ordered In0.75Ga0.25Te0.25Se0.75 [P3m1, #156], ε_biax = -2.4% in the (0001) plane
functional: r2SCAN+D4
computed smallest direct gap: 0.440 eV

CsLiI2 [P-3m1]
functional: DFT-PBEsol
volume: 39.2 Å³ per atom

A15 vanadium-gallium
functional: DFT-PBE
volume: 13.8 Å³ per atom

BiCuTe2 [R3m, #160], 4 GPa
functional: WC
volume: 24.7 Å³ per atom

ordered LiSrP0.5As0.5 [Pmm2, #25]
functional: PET-MAD-S 1.6 (machine-learned potential)
shear modulus (Hill average): 27.07 GPa
Young's modulus (Hill average): 66.80 GPa
Poisson's ratio (Hill average): 0.234
longitudinal speed of sound in a polycrystal: 4.716 km/s
transverse speed of sound in a polycrystal: 2.780 km/s
elastic Debye temperature: 321.1 K

barium manganese arsenide [I4/mmm, #139], ε_biax = +3% in the (110) plane
functional: SevenNet-0 (machine-learned potential)
energy relative to the unstrained cell: 9.032 meV/atom
mean in-plane stress, positive in tension: 2.141 GPa

TiMgCl3 [Cmcm, #63], lattice parameters set to MgZrCl3 values
functional: DFT-PBE
net moment: 0.50 μB per atom

ReSnTeO8 [P3m1, #156]
functional: PBE+D3(BJ)
volume: 17.3 Å³ per atom

carborundum [P-6m2, #187]
functional: PET-OMAD-S (machine-learned potential)
volume: 8.9 Å³ per atom
measured: SiC (R3m): volume = 10.33 Å³/atom (diffraction)

SrAl2HfO6 [P4/mmm]
functional: MACE-MPA-0 (machine-learned potential)
remark: without LO-TO splitting
top optical phonon: 827 cm⁻¹

ordered Cd0.2Zn0.8O [R3m, #160]
functional: DFT-PBEsol
volume: 12.6 Å³ per atom

SnPbO2 [P2_1/m, #11]
functional: DFT (LDA)
computed band gap: 0.51 eV

InTaO2 [P-6m2, #187]
functional: DFT-PBE
volume: 14.4 Å³ per atom

Ba2SnTiO6 [P4/mmm], +3% uniaxial strain along [100], other dimensions held
functional: PET-OMat-S (machine-learned potential)
energy relative to the unstrained cell: 9.073 meV/atom
uniaxial stress, positive in tension: 6.626 GPa

TaNb2TiO8 [Pm, #6]
functional: SCAN
remark: doubtful: it includes the strain energy of another functional's geometry
energy of formation: -2.90 eV per atom

ordered In0.25Ga0.5Al0.25P [Cm, #8]
functional: WC
remark: doubtful: it includes the strain energy of another functional's geometry
energy of formation: -0.37 eV per atom

TlTi5Se8 [C2/m]
functional: GFN1-xTB (tight binding)
remark: doubtful: it relaxed to a cell whose proportions differ from the given one's by over 8%
density of states within about 0.4 eV of the Fermi level: 1.694 states/eV per atom

In2GaTe3 [P-3m1]
functional: revPBE
remark: doubtful
density of states within about 0.2 eV of the Fermi level: 0.436 states/eV per atom

Ga2InHf2N5 [R-3m]
functional: DFT-PBE
computed smallest direct gap: 1.269 eV

Al2TlCAs [P4mm, #99], lattice parameters set to TlAl2CP values
functional: DFT-PBEsol
computed band gap: 0.00 eV

Pb2SnPr2 [P4/mbm, #127]
functional: PET-OMat-S (machine-learned potential)
lowest optical phonon at the zone centre (negative if imaginary): 40.36 cm⁻¹

Ti2S [P-3m1, #164]
functional: DFT (LDA)
energy of formation: -1.12 eV per atom

YIn2Sc2N5 [R3m, #160]
functional: PET-OMat-S (machine-learned potential)
energy of formation: -1.01 eV per atom

MgZnO2 [P-6m2], +1.6% uniaxial strain along [0001], other dimensions held
functional: DFT-PBEsol
static permittivity: 14.9